Calculated properties

rhombohedral CaBaPH (space group #160) by HSE06 hybrid DFT → computed direct gap Eg^dir 2.06 eV
tetragonal Ag4Mn (space group #87) by r2SCAN, quasi-harmonic to first order → direction-averaged linear expansion coefficient αL(300 K) computed with the r2SCAN functional 19.0 ppm/°C, r2SCAN Grüneisen parameter γ at room temperature 2.36, constant-volume thermal pressure coefficient at room temperature from the r2SCAN functional 5.64 MPa/K
cubic IrTe3 (space group #204) by r2SCAN+rVV10 → bulk modulus B0 84 GPa
wurtzite MgTe (space group P63mc) by r2SCAN+rVV10 → average volume per atom 33.4 Å3/atom; vs lab value: volume = 33.00 Å³/atom (diffraction)
patrónite (VS4) by r2SCAN meta-GGA → magnetization M 0.00 Bohr magnetons per atom
TaV2O6 (space group P1) by r2SCAN+U → calculated density 6.12 g/cm³, energy relative to competing phases 87 meV/atom
alpha-SnSe, temperature: 600, bands: hse06, carriers: electrons, doping: 19 by AMSET without the carriers' screening of phonons (r2SCAN's bands fitted to HSE06's, with spin-orbit coupling) → AMSET thermopower at n = 10¹⁹ cm⁻³ and T = 600 K -209 μV/K, AMSET power factor at 600 K and optimal electron doping 13.5 μW/(cm K²), maximum n-type power factor along the best axis at 600 K (AMSET) 17.0 μW/(cm K²), AMSET peak σS² along the most favourable axis divided by σS² along the least favourable axis at equal n-type doping and 600 K 1.8, peak n-type ZT at 600 K with an assumed lattice thermal conductivity 0.53
hexagonal RuTiP (space group #189), (11-21) facet by r2SCAN+rVV10 → surface energy per unit area 2.03 J/m2
tetragonal Ag3NOF8 (space group #85) by r2SCAN+rVV10 → calculated density 4.70 g/cm³, energy relative to competing phases -5 meV/atom, cohesive energy Ec 2.98 eV per atom
triclinic Bi2Rh by optB86b-vdW → ΔHf -0.18 eV per atom
cubic WCu3O6 (space group #205) by HSE06 hybrid DFT → computed band gap Eg 3.42 eV
tetragonal HgLi2GeTe4 (space group #121) by HSE06+D3 → magnetization M 0.00 Bohr magnetons per atom